DFT results

1. InGaSb2 [P3m1], (11-20) surface, 8.9 Å film: PW91 E_vac − E_VBM 4.8 eV
2. trigonal TiSSe [P3m1], neutral Va(Se) defect, relative to the pure elements, supercell of 27 atoms: PBE+D3(BJ) formation energy E_f 2.1 eV
3. trigonal Ge3Si2C3(11-20) surface [P3m1], film 8.2 angstroms in thickness: DFT-PBE density of states within about 0.2 eV of the Fermi energy 0.265 states/eV per atom
4. tetragonal MoO2: DFT-PBEsol volume 11 Å³/atom [measured: volume 11.02 Å³/atom (diffraction)]
5. rhombohedral NbTi2Hf2N5 [R3m]: DFT-PBEsol density of states within about 0.4 eV of the Fermi energy 0.384 states/eV per atom
6. Si4Ge3C [P-43m], Bi substituting for Ge, 1 in 24: GFN1-xTB (tight binding) density of states within about 0.4 eV of the Fermi energy 0.149 states/eV per atom
7. zinc-blende SiGe [F-43m], (110) surface, 9.9 Å film, hydrogen-capped: PW91 electron affinity χ 3.3 eV
8. orthorhombic ordered Sn0.1Si0.4Ge0.5 [Imm2]: DFT (LDA) (remark: doubtful: it includes the strain energy of another functional's geometry) formation energy 0.1 eV per atom
9. D019 InTi3, Ag(In) defect, sublattice concentration 1/6: DFT (LDA) (remark: doubtful: it includes the strain energy of another functional's geometry) substitutional energy 1.1 eV
10. monoclinic AlB3N2P2 [Cm]: MACE-MPA-0 (machine-learned potential) formation energy -0.4 eV per atom
11. AlF3 [Pm-3m], neutral Al vacancy, 32-atom cell: PBEsol+D3(BJ) total magnetic moment per cell 3 μ_B, max. atomic spin moment ms 0.396 μ_B
12. triclinic NbTaY2O8 [P1]: r2SCAN+D3(BJ)-ATM electron effective mass 1.56 m_e
13. marshite (CuI), (110) face, film 6.3 angstroms in thickness: PBE+D3(BJ) electron affinity χ 4.0 eV [measured: CuI (F-43m): electron affinity 2.1 eV]
14. hexagonal InTe(10-10) surface [P63/mmc], film 11.2 angstroms in thickness: DFT-PBE (remark: doubtful) density of states within about 0.2 eV of the Fermi energy 0.374 states/eV per atom
15. monoclinic ordered GeS0.5Te0.5 [Cm], Al(Ge) defect (site 1 of 2), sublattice concentration 1/18: DFT-PBEsol a 7.084 Å, b lattice parameter 3.971 Å, lattice parameter c 6.777 Å, avg. dopant–NN distance (6 neighbors) 2.705 Å, relative change in volume per atom -0.511 %
16. orthorhombic ordered TiGe0.5Si1.5 [C222], neutral Va(Ti) defect (site 3 of 3), relative to the pure elements, supercell of 24 atoms: DFT-r2SCAN (remark: doubtful: it includes the strain energy of another functional's geometry) formation energy E_f 4.0 eV
17. B1 AgCl: DFT-r2SCAN volume 21 Å³/atom [measured: volume 21.33 Å³/atom (diffraction)]
18. rhombohedral ordered In0.2Ga0.8As(11-20) surface [R3m], film 8.1 angstroms in thickness: DFT-PBEsol surface energy per unit area 0.6 J/m^2
19. MoSe2, sheet: DFT-PBE E_vac − E_VBM 5.3 eV
20. rhombohedral VTiO3 [R3c], neutral Ti(V) defect, periodic cell with 40 atoms: DFT-r2SCAN (remark: not the ground state) total magnetic moment per cell 23 μ_B, max. atomic spin moment ms 2.291 μ_B
21. trigonal AlBN2(11-20) surface [P3m1], film 8.6 angstroms in thickness: WC E_vac − E_VBM 5.2 eV
22. HfTiSi2 [P21/m]: DFT-PBEsol a 5.099 Å, b lattice parameter 3.685 Å, lattice parameter c 6.673 Å, conventional-cell β 91.03 deg
23. tetragonal ordered Hf0.5Ti0.5O2(100) surface [I-4m2], film 3.9 angstroms in thickness: DFT-PBE electron affinity χ 3.6 eV
24. monoclinic Na4SiGeO6 [Cm], neutral Va(Na) defect (site 2 of 4), periodic cell with 24 atoms: DFT (LDA) average outward displacement of the defect's nearest neighbors 0.151 Å, largest atomic shift in the host crystal 0.247 Å
25. trigonal ordered Cd0.25Zn0.75O(11-20) surface [P3m1], film 6.6 angstroms in thickness: DFT-PBEsol electron affinity χ 4.9 eV
26. rock-salt NbC [Fm-3m], (001) surface, 11.1 Å film: RPBE (remark: doubtful: it includes the strain energy of another functional's geometry) surface energy per unit area 1.2 J/m^2 [measured: NbC (Fm-3m): mean surface energy 2.35 J/m²]
27. monoclinic Si2GeC(010) surface [Cm], film 3.4 angstroms in thickness: optB88-vdW E_vac − E_VBM 4.9 eV
28. Zr2Au [I4/mmm], (100) surface, 6.6 Å film: DFT-PBE work function φ 3.5 eV
29. YScGaN3 [P3m1], C substituting for N (next to 3 Ga and 3 Y), under -3% of biaxial strain in the (0001) plane, 1 in 12: DFT-PBEsol (remark: doubtful: the moment doesn't fit the electron count, so bands are partly filled on this k-mesh) calculated largest Eg near the Fermi energy 0.306 eV, calculated gap between the highest occupied and lowest unoccupied levels 0.000 eV
30. α-SnO [P4/nmm]: PBE+D3(BJ) volume 17 Å³/atom [measured: volume 17.48 Å³/atom (diffraction)]
31. orthorhombic BiLiCl2Br2 [Cmmm], two-dimensional structure, thickness of 2 layers: r2SCAN+rVV10 cleavage energy Ecl 0.2 J/m^2
32. cubic ordered Si0.625Ge0.375 [P-43m]: DFT-PBEsol modulus of rigidity (Hill average) 58.48 GPa, Young's modulus (Voigt–Reuss–Hill average) 142.5 GPa, c11 142.8 GPa, c12 55.20 GPa, c44 70.97 GPa, Poisson's ratio (Hill) 0.218